First-principles data

At the DFT-LDA level, W₂GaNaO₈ [P3̄m1] (remark: doubtful) shows a directionally averaged hole effective mass (harmonic mean) of 2.670 m0. According to DFT (r2SCAN), Pb₂CaTe₃ [Immm] has a calculated density of 6.756 g/cc, an average nearest-neighbor distance ⟨dNN⟩ of 3.229 Å, a lattice constant a of 4.590 Å, a lattice constant b of 6.492 Å, a length of lattice vector c of 13.81 Å and an average Pb-site bond length (6 nearest neighbors) of 3.262 Å. According to vdW-DF-cx, Ga₂SnTi₅O₂ [Amm2] (remark: doubtful: it includes the strain energy of another functional's geometry) has a heat of formation of -1.3 eV atom⁻¹. According to hybrid DFT (HSE06), In₂S₃ [Cc] (uniaxially strained by -1.5% along [010]) has a volume per atom of 27 Å³ per atom. Measurements on unstrained In2S3 (R-3c) find a volume of 21.83 Å³/atom (diffraction). At the r2SCAN-L level, UPd2Al3 [P6/mmm] (remark: not the ground state) shows a heat of formation of -0.7 eV atom⁻¹. At the HSE06+D3(BJ) level, Ti2Se3Te [P-6m2] shows an average DOS within approximately ±0.4 eV of the Fermi level of 0.270 states/eV per atom. At the hybrid DFT (HSE06) level, MgHgCdTe₃ [I4mm] (at a pressure of 1 GPa) shows an average DOS within approximately ±0.2 eV of the Fermi level of 0.257 states/eV per atom. At the DFT (r2SCAN) level, CO₂ [C222₁] shows a me* of 1.72 m0. According to DFT-LDA, Ir₄RuCr₄ [Imm2] has a computed band gap Eg of 0.0 eV. At the HSE06+D3 level, AlNbF8 [Amm2] (remark: doubtful: two programs disagree under rev-vdW-DF2) shows a lattice constant b of 7.339 Å, a length of lattice vector c of 6.694 Å and an average Al-site bond length (6 nearest neighbors) of 2.229 Å. According to DFT (PBEsol), RbMgCuTe2 [I-4m2] has a Voigt–Reuss–Hill shear modulus of 13.09 GPa, an isotropic Young's modulus in the Voigt–Reuss–Hill (VRH) scheme of 33.51 GPa, a C11 of 60.25 GPa, a C12 of 9.21 GPa and a C13 of 13.92 GPa. According to MS1, C₆H₁₂S₂ [P1̄] has a computed band gap Eg of 2.6 eV. At the DFT (PBEsol) level, AlIn₃La₁₂ [P4/mmm] shows a volume per atom of 30 Å³ per atom. At the DFT (PBEsol) level, Ga₃Ni₂Y₂ [C2/m] (applied [010]–[001] shear of +1.5%) shows a computed band gap Eg of 0.0 eV. According to DFT (PBEsol), VIr2Zn [P4/mmm] has a heat of formation of -0.4 eV atom⁻¹. At the PET-OMAD-S (machine-learned potential) level, Y₅P₄Sb [R3̄m] (biaxial ε∥ = -4.5%, (101̄0) plane) shows a volume per atom of 22 Å³ per atom. At the DFT (PBEsol) level, Y2Ni3 [Cmce] shows a volume per atom of 17 Å³ per atom. According to BEEF-vdW, Pb₆S₂SeTe₃ [Pmmm] (biaxial ε∥ = +1.5%, (001) plane) (remark: doubtful: the gap is so narrow that the bands may be crossed or inverted) has a computed minimum direct energy gap of 0.160 eV. According to hybrid DFT (HSE06), Al₃CoRh₂ [P4/mmm] has a computed band gap Eg of 0.0 eV. According to Stillinger-Weber (force field), Cd2Hg2SeTe3 [Cm] has a Voigt–Reuss–Hill shear modulus of 18.43 GPa, an isotropic Young's modulus in the Voigt–Reuss–Hill (VRH) scheme of 48.62 GPa, a highest Gamma-point phonon wavenumber of the calculated cell of 222.5 cm-1, an energy relative to the Amm2 ordering of 0.341 meV/atom, a Voigt-Reuss-Hill Poisson ratio ν_VRH of 0.319 and a longitudinal sound velocity vl (polycrystalline) of 3.148 km s⁻¹. According to DFT (PBEsol), ScGe₃O₆H₃ [R3m] (at a pressure of 6 GPa) has a computed band gap Eg of 1.5 eV. At the DFT (r2SCAN) level, TiBaP₂ [R3̄m] shows a calculated density of 4.502 g/cc, an average nearest-neighbor distance ⟨dNN⟩ of 2.723 Å, a lattice constant a of 3.857 Å, a length of lattice vector c of 21.22 Å and an average Ti-site bond length (6 nearest neighbors) of 2.579 Å. At the DFT (PBEsol) level, Ti₅ZrS₈ [Cmmm] (uniaxially strained by +1.5% along [001]) shows a volume per atom of 17 Å³ per atom. At the hybrid DFT (HSE06) level, Sc₆Mg₂O [Fm3̄m] (biaxial ε∥ = -4.5%, (110) plane) shows a computed band gap Eg of 0.0 eV.